DFT results

r²SCAN gives double perovskite LiBa2ReO6 in Fm-3m a calculated least direct gap of 2.36 eV.
HSE gives Li2ScGaO4 in I-4m2 a calculated least direct gap of 5.81 eV.
HSE predicts that Mg$_7$Sn$_2$Te$_3$ in R3m, rhombohedral has a calculated least direct gap of 0.77 eV.
HSE gives CaCO3 in R32 a calculated least direct gap of 7.44 eV.
HSE predicts that B$_2$O$_9$S$_2$ in C2, monoclinic has a calculated least direct gap of 9.26 eV.
HSE gives ordered Rb$_{0.5}$Li$_{0.5}$YTe$_2$ in R$\bar{3}$m, rhombohedral a calculated least direct gap of 2.88 eV.
r²SCAN+U gives MnNaO$_2$ in I$\bar{4}$2d, tetragonal a calculated least direct gap of 1.43 eV.
r²SCAN+rVV10 gives CuHf$_2$PS$_6$ in R3, rhombohedral a calculated least direct gap of 1.28 eV.
r²SCAN+rVV10 predicts that chalcopyrite As$_2$MgSi has a calculated least direct gap of 1.45 eV. In the lab, As2MgSi (I-42d) shows an optical gap of 1.83 eV (at an unstated temperature).
HSE predicts that BrSb$_2$Se in R$\bar{3}$m, rhombohedral has a calculated least direct gap of 0.21 eV.
HSE predicts that B$_2$HLiO$_5$Zn in P1, triclinic has a calculated least direct gap of 6.22 eV, a density of 2.89 g/cm³ and an energy above competing phases of 40 meV/atom.
HSE predicts that Cu$_3$SbSe$_4$ in I$\bar{4}$2m, tetragonal has a calculated least direct gap of 0.28 eV, a density of 5.68 g/cm³ and an energy above competing phases of -31 meV/atom. Experimentally, it has a band gap of 0.31 eV (300 K, reported gaps scatter widely, probably defects, absorption) and a density of 6 g/cm³ (298 K, pycnometric).
HSE gives PRb$_3$Se$_4$ in I$\bar{4}$3m, cubic a calculated least direct gap of 2.86 eV.
r²SCAN+U predicts that CrMoO$_6$V in Cmmm, orthorhombic has a calculated least direct gap of 0.44 eV.
HSE gives ZnIn2Te4 in I-4 a calculated least direct gap of 1.61 eV. Experiment gives ZnIn2Te4 (I-4) a smallest direct gap of 1.87 eV (reflectivity).
HSE predicts that ordered Ga$_{0.6}$Al$_{0.4}$Sb$_{0.2}$As$_{0.8}$ in C2, monoclinic has a calculated least direct gap of 1.72 eV.
HSE predicts that Al2AsP in P-4m2 has a calculated least direct gap of 2.12 eV.
r²SCAN+U predicts that Co$_2$IrO$_9$Sr$_3$ in Cm, monoclinic has a calculated least direct gap of 0.69 eV.
HSE predicts that O$_4$Tl$_3$V in P4$_1$, tetragonal has a calculated least direct gap of 3.68 eV.
HSE gives AsCaLi$_3$Te in Pmc2$_1$, orthorhombic a calculated least direct gap of 2.58 eV.
HSE gives K2NaSbF6 in Fm-3m a calculated least direct gap of 5.35 eV.
HSE gives ScAlF6 in Fm-3m a calculated least direct gap of 9.20 eV, a density of 2.77 g/cm³ and an energy above competing phases of -7 meV/atom.
HSE gives Al3MoO6 in R-3 a calculated least direct gap of 3.22 eV and a density of 4.98 g/cm³.
HSE gives N$_2$STh$_2$ in P$\bar{3}$m1, trigonal a calculated least direct gap of 2.59 eV, a density of 9.07 g/cm³ and an energy above competing phases of -295 meV/atom. In the lab, N2STh2 (P-3m1) shows a density of 9.04 g/cm³ (Ce2O2S type, X-ray density, X-ray diffraction).